Calculated properties

Within SCAN+rVV10, In2Te (space group R-3m, no. 166) (at 2 GPa) is found to have a density of states within about 0.2 eV of the Fermi level of 0.335 states/eV per atom.
Within r²SCAN, Ag3PS4 (space group Pmn21, no. 31) (+1% biaxial strain in the (001) plane) is found to have a volume of 22 Å³/atom. When unstrained Ag3PS4 (Pmn21) is measured, the volume is 21.32 Å³/atom (diffraction).
Tl3AsSe3 (space group R3m) was studied in r²SCAN, where its volume equals 30 Å³/atom. Measurements on Tl3AsSe3 (R3m) find a volume of 28.50 Å³/atom (diffraction).
Within r²SCAN, FeBiB2O6 (space group R-3, no. 148) (on the lattice of YFeB2O6) is found to have a magnetic moment of 0.5 μB/atom.
Within HSE06, TaCuGe (space group P4/nmm) is found to have a calculated band gap of 0.0 eV.
Zn3Co6Si2Ge (space group Cmmm, no. 65) (+1% biaxial strain in the (001) plane) was studied in GGA-PBEsol, where its density of states within about 0.4 eV of the Fermi level equals 0.569 states/eV per atom, its energy relative to the unstrained cell equals 0.635 meV/atom and its mean in-plane stress, positive in tension equals 0.712 GPa.
Within PBEsol on HSE06 bands+SOC, Y2CS (space group R3m, no. 160) (-2.25% biaxial strain in the (11-20) plane) is found to have an electron mobility at 300 K (mean over directions) of 422.6 cm²/(V s), an electron mobility at 300 K (in the strained plane, on average) of 388.6 cm²/(V s), an electron mobility at 300 K (normal to the strained plane) of 490.5 cm²/(V s) and a hole mobility at 300 K (normal to the strained plane) of 34.24 cm²/(V s).
TaK2SCl5 (space group I4mm, no. 107) was studied in HSE06, where its calculated smallest direct gap equals 3.308 eV.
ordered Al0.5In0.5SiS3 (space group Cm, no. 8) was studied in PET-MAD-S 1.6+D3(BJ) (machine-learned potential), where its volume equals 21 Å³/atom.
Within rVV10, Sn5SiP6 (space group Cm) is found to have a density of states within about 0.4 eV of the Fermi level of 0.126 states/eV per atom, a shear modulus (Hill average) of 20.74 GPa, a Young's modulus (Hill average) of 52.20 GPa, a highest zone-centre vibration of the computed cell of 400.8 cm⁻¹, an energy of mixing from SnP and SiP in the R3m structure of 20.60 meV/atom and a Poisson's ratio (Hill average) of 0.259.
Within BEEF-vdW, LaY2Cu (space group P4mm) is found to have a formation energy of -0.1 eV/atom.
SiGe2 (space group C2221, no. 20) was studied in N12-SX (remark: doubtful: it includes the strain energy of another functional's geometry), where its energy of mixing from Ge and Si in the P43212 structure equals 26.69 meV/atom.
Within GGA-PBEsol, AlB2-type MgB2 (space group P6/mmm, no. 191) (-3% uniaxial strain along [11-20]) is found to have a volume of 9 Å³/atom. In the lab, unstrained MgB2 (P6/mmm) shows a volume of 9.68 Å³/atom (diffraction).
Within PET-OMat-S (machine-learned potential), ordered HfSe0.5S0.5 (space group Imma, no. 74) is found to have a bulk modulus of 60 GPa.
Within PET-MAD-S 1.6 (machine-learned potential), MoZnN2 (space group P63mc, no. 186) (+3% biaxial strain in the (10-10) plane) is found to have a lowest optical phonon at the zone centre (negative if imaginary) of 64.21 cm⁻¹.
Within GGA-PBEsol, hexagonal La2O3 (space group P-3m1, no. 164) (+0.8% biaxial strain in the (10-10) plane) is found to have a volume of 16 Å³/atom. Measurements on unstrained La2O3 (Ia-3) find a volume of 18.62 Å³/atom (diffraction).
SrCu2O2 (space group I41/amd) was studied in PET-OMAD-S (machine-learned potential), where its mean lattice thermal conductivity at 300 K equals 1.691 W/(m K), its lattice thermal conductivity across the c axis at 300 K equals 1.602 W/(m K), its lattice thermal conductivity along the c axis at 300 K equals 1.868 W/(m K) and its mean lattice thermal conductivity at 300 K with a single isotope of each element equals 1.694 W/(m K).
Ga3Y (space group Pm-3m, no. 221) was studied in WC, where its density of states within about 0.2 eV of the Fermi level equals 0.402 states/eV per atom and its mean Fermi velocity equals 7.653 10⁵ m/s.
Ga2InNAs2 (space group Imm2, no. 44) was studied in r2SCAN+D3(BJ) (remark: doubtful: it includes the strain energy of another functional's geometry), where its formation energy equals -0.2 eV/atom.
Ga2AgAu2Y (space group P-3m1, no. 164) was studied in TM (remark: doubtful: it includes the strain energy of another functional's geometry), where its formation energy equals -0.5 eV/atom.
AlZnCa (space group P-62m, no. 189) was studied in HISS, where its volume equals 22 Å³/atom.
Within rev-vdW-DF2, 2H-WSe2 (+2.25% biaxial strain in the (0001) plane) is found to have a lowest optical phonon at the zone centre (negative if imaginary) of 21.89 cm⁻¹.
SrVF6 (space group R-3m) (on the lattice of BaVF6) was studied in r²SCAN, where its mean distance to the nearest neighbour equals 1.970 Å and its mean distance from the Sr site to its 12 nearest neighbours equals 2.827 Å.
AlZn2AgSe4 (space group I-42m, no. 121) was studied in PET-MAD-S 1.6 (machine-learned potential), where its elastic constant C44 equals 31.19 GPa, its Poisson's ratio (Hill average) equals 0.326, its longitudinal speed of sound in a polycrystal equals 4.161 km/s, its transverse speed of sound in a polycrystal equals 2.113 km/s and its elastic Debye temperature equals 245.6 K.